Simulation summary

SrZnPF in P4/nmm by r²SCAN -> electron band mass 0.27 m_0
CuMnWO$_{6}$ in P4$_{2}$nm by r²SCAN+U -> hull distance 62 meV per atom, crystal density 7.12 g cm⁻³
C6H10O6 in C2 by r²SCAN+rVV10 -> volume per atom 8.6 Å³ per atom [measured: volume = 9.23 Å³/atom (296 K, diffraction)]
CaHfRh$_{4}$Si$_{4}$ in P4/mmm by r²SCAN (remark: metallic, and in good metals electrons carry most of the heat) -> B/G ratio 1.81, longitudinal acoustic velocity 6.07 km s⁻¹, shear sound velocity 3.42 km s⁻¹, mean sound velocity v$_{m}$ 3.80 km s⁻¹, Θ$_{D}$ 452 K, κ$_{L}$,min 1.1 W/m-K